DFT results

Calculations on Ba2ZnSb2 [Cmc21] with PBEsol (remark: doubtful: the gap is so narrow that the bands may be inverted) yield a harmonic average of the effective mass of holes over crystal directions of 0.206 m_0.

With r2SCAN+D3(BJ)-ATM+SOC, we obtain for a neutral La vacancy (VLa) (next to 3 Pd and 4 Pt) in La$_4$PtPd$_3$ [Pmm2] (32 atoms per supercell, pure elements as reference) (remark: doubtful: it includes the strain energy of another functional's geometry) an energy of formation of 3.22 eV.

With TASK, we obtain for a two-dimensional crystal of CrSeBr [Pmmn] (1-layer slab) an electron work function of 6.50 eV.

Calculations on substitutional S on the Te site (STe) (3-fold site) in a sheet of Sb$_2$Te$_3$ (1 of 36 replaced) with r2SCAN (remark: doubtful) yield an ionization potential of 5.17 eV.

Calculations on D024 TiPt3 [P63/mmc] with OFR2 (remark: doubtful: the average over energy may be far from the value at the Fermi level itself, and can even change the other way) yield an electronic density of states near the Fermi level (within about 0.4 eV) of 0.539 states/eV per atom.

With EV93, we obtain for Bi substituting for Y in YB4 [P4/mbm] (1 in 8) an electronic density of states near the Fermi level (within about 0.4 eV) of 0.113 states/eV per atom.

With r2SCAN+rVV10, we obtain for the Sc$_6$NiZn$_5$ (010) surface [Cmmm] (film thickness 13.9 Å) a γ$_{surf}$ of 1.60 J m⁻².

With r2SCAN+D3(BJ)-ATM, we obtain for Mg2GeSiN4 [Pmn21] an electron band mass of 0.31 m_0.

Calculations on neutral B at an interstitial site (B$_\text{i}$) in LaYAl$_2$ [Fm$\bar{3}$m] (32-atom host supercell) with HSE06 yield an electronic density of states near the Fermi level (within about 0.4 eV) of 0.384 states/eV per atom.

Calculations on substitutional Si on the S site (SiS) (3-fold site) in chalcostibite CuSbS$_2$ (1 of 16 replaced) with LDA (remark: doubtful: it includes the strain energy of another functional's geometry) yield a substitutional energy of 2.24 eV.

Calculations on K$_2$ZrF$_6$ [C2/c] with PET-MAD-S 1.6 (machine-learned potential) yield a cell volume per atom of 14.3 Å3/atom. Measurements on it find a volume of 14.49 Å³/atom (295 K, diffraction).

With BLYP, we obtain for FePd$_3$ [I4/mmm] an electronic density of states near the Fermi level (within about 0.2 eV) of 0.687 states/eV per atom, a ⟨v$_F$⟩ of 3.175 10⁵ m/s, an electron spin polarization in an energy window around E$_F$ of -51.34 % and a largest on-site spin moment of 3.301 μB. When FePd3 (AuCu3 type, Pm-3m) is measured, the ordered moment is 2.73 μB (for Fe, literature value, atomic order possibly incomplete).

Calculations on substitutional S on the O site (SO) (6-fold site) in Ca$_6$SnO$_8$ [Fm$\bar{3}$m] (1 of 16 replaced) with MACE-MPA-0 (machine-learned potential) yield a substitutional energy of 3.64 eV.

With vdW-DF2, we obtain for neutral antisite Ca on the Zn sublattice (CaZn) in Ca$_2$Ni$_2$Zn [Immm] (40 atoms per supercell, pure elements as reference) (remark: doubtful: it includes the strain energy of another functional's geometry) an energy of formation of 1.78 eV.

Calculations on substitutional Ga on the Al site (GaAl) in a sheet of AlAsSiS (1 of 12 replaced) with HSE12s yield a computed width of the largest electronic gap close to E$_F$ of 2.510 eV and a computed E$_{gap}$ (HOMO-LUMO) of 2.510 eV.

Calculations on NaAg$_2$PS$_4$ [I$\bar{4}$2m] with HSE06 yield a computed width of the largest electronic gap close to E$_F$ of 2.737 eV and a computed E$_{gap}$ (HOMO-LUMO) of 2.737 eV.